First-principles data

| Compound | Space group | System | Functional | Remark | Result | lab value |
|---|---|---|---|---|---|---|
| V-Pt-Zn compound V₂Pt₃Zn | P4/mmm | (110) biaxial strain, ε∥ = +1.6%, ε⊥ = 0 | PET-OMat-S (machine-learned potential) | - | energy relative to the unstrained cell 9.849 meV/atom; mean in-plane stress, positive in tension 6.557 GPa | - |
| In3AlSb4 | C2/c | - | PET-MAD-S 1.6 (machine-learned potential) | - | formation energy -0.02 eV/atom | - |
| sodium lithium niobium oxide (NaLi₃Nb₄O₁₂) | Im-3m | - | PBEsol | doubtful | hole mass (harmonic mean over directions) 1.607 m_e | - |
| Lu-Nb-Al compound LuNb₂Al₄ | I4/mmm | - | PBEsol | - | lowest optical phonon at the zone centre (negative if imaginary) 97.49 cm⁻¹ | - |
| Ca-Rh-Pt compound Ca₂Rh₃Pt | R-3m | under 5 GPa | PBEsol+SOC | - | theoretical band gap 0.00 eV | - |
| Sr-Ag-Pt compound Sr₆AgPt | P-3 | - | v2-sregTM | - | density of states within about 0.4 eV of the Fermi level 0.822 states/eV per atom | - |
| CsScH₂P₂O₈ | P2₁/c | +1.5% uniaxial strain parallel to [100] | PBEsol | doubtful | hole mass (harmonic mean over directions) 2.905 m_e | - |
| Sc-Co-Cu compound Sc₅Co₄Cu | P4/mmm | - | PBEsol | - | formation energy -0.36 eV/atom | - |
| K2LiCrH6 | P-3m1 | - | LDA | doubtful: it includes the strain energy of another functional's geometry | formation energy -0.37 eV/atom | - |
| Ga₇P₂As₃Sb₂ | R3m | - | PET-MAD-S 1.6+D3(BJ) (machine-learned potential) | - | lowest optical phonon at the zone centre (negative if imaginary) 32.85 cm⁻¹ | - |
| hcp Ga | P6₃/mmc | - | r2SCAN | - | density of states within about 0.2 eV of the Fermi level 0.370 states/eV per atom; mean Fermi velocity 17.05 10⁵ m/s; energy relative to the Pa-3 structure -8.39 meV/atom | - |
| AlAsO₄ | P1 | - | HSE06 | - | volume 16.0 Å³/atom | AlAsO4 (P3121): volume = 13.63 Å³/atom (293 K, diffraction) |
| yttrium barium silver oxide (YBa₂Ag₃O₆) | P4/mmm | under 16 GPa | r2SCAN-L | - | density of states within about 0.4 eV of the Fermi level 0.100 states/eV per atom | - |
| Rh-Au-In compound Rh₄AuIn₃ | P4/mmm | - | r2SCAN | - | density of states within about 0.2 eV of the Fermi level 0.504 states/eV per atom | - |
| strontium ruthenium oxide (SrRuO₃) | P6₃mc | under 5 GPa | vdW-DF3-opt2 | - | theoretical band gap 0.00 eV | SrRuO3 (Pnma) at ambient pressure: band gap = 0 eV (a metal, no gap) |
| Fe-In-Sn-Pb compound Fe₆In₂SnPb₃ | Imm2 | under 3 GPa | PBEsol | not the ground state | volume 17.6 Å³/atom | - |
| In3Al2P3As2 | R3m | -3.6% biaxial strain in the (0001) plane, other dimensions held | r2SCAN | - | theoretical smallest direct gap 1.264 eV | - |
| scandium aluminum telluride (Sc₃AlTe₆) | R-3 | - | SG4 | - | formation energy -0.97 eV/atom | - |
| CdHg₃Mg₄S₂Se₆ | Cm | - | HSE06 | - | shortest distance from S to its first shell of neighbours 2.452 Å; longest distance from S to its first shell of neighbours 2.591 Å | - |
| Sn₆GeSi₅ | P3m1 | - | HSE06 | doubtful: it includes the strain energy of another functional's geometry | formation energy 0.16 eV/atom | - |
| strontium lead tin oxide (SrPbSn₂O₆) | I-42m | +3% isotropic strain within the (100) plane | LAK | - | onset of strong absorption (10 per μm) 3.966 eV; reflectance at 589 nm 14.37 %; refractive index at 589 nm 2.221; extinction coefficient at 589 nm 0.000; refractive index at 193 nm 2.111; extinction coefficient at 193 nm 1.031 | - |
| TiNbW2Al12 | Pmmm | - | PET-OMAD-S (machine-learned potential) | without LO-TO splitting | highest zone-center phonon 373 cm-1 | - |
| Mg6SnO8 | Fm-3m | - | HSE06 | doubtful | hole mass (harmonic mean over directions) 1.567 m_e | - |
| copper cobalt tin sulfide (Cu₂CoSnS₄) | I-42m | - | WC | not the ground state | density of states within about 0.2 eV of the Fermi level 0.465 states/eV per atom; spin polarisation near the Fermi level -46.56 %; largest spin moment on one atom 1.742 μB | - |
| barium copper silver oxide (Ba₄CuAgO₈) | Cmmm | - | SOGGA | doubtful: it includes the strain energy of another functional's geometry | formation energy -1.74 eV/atom | - |
| Zr-Ti-V-Ag compound Zr₆TiV₃Ag₂ | Cmcm | - | PBEsol | not the ground state; doubtful: the run may have ended in a false, metastable or unconverged electronic or spin state | magnetic moment 0.00 μB/atom | - |
| indium gallium selenide (In₃GaSe₄) | R3m | - | HSE06+D3 | - | lattice constant a 3.953 Å; lattice constant c 50.95 Å; density 5.274 g/cm³; mean distance to the nearest neighbour 2.596 Å; shortest distance from In to its first shell of neighbours 2.620 Å; longest distance from In to its first shell of neighbours 2.783 Å | - |
| calcium ruthenium lead oxide (CaRuPb₂O₆) | R-3 | R-3 ordering, 50% unlike pairs | PBEsol | - | formation energy -1.43 eV/atom | - |
| Sn₃S₂SeTe₃ | R3 | - | r2SCAN+D3(BJ) | - | formation energy -0.26 eV/atom | - |
| Ac2Sc4O8IBr | I4/mmm | - | HSE06 | - | theoretical smallest direct gap 3.201 eV | - |
| CsNa2P | R-3m | - | PET-OMat-S (machine-learned potential) | - | bulk modulus 13 GPa | - |
| ZnFeIr2 | Fm-3m | - | SOGGA | - | magnetic moment 1.03 μB/atom | - |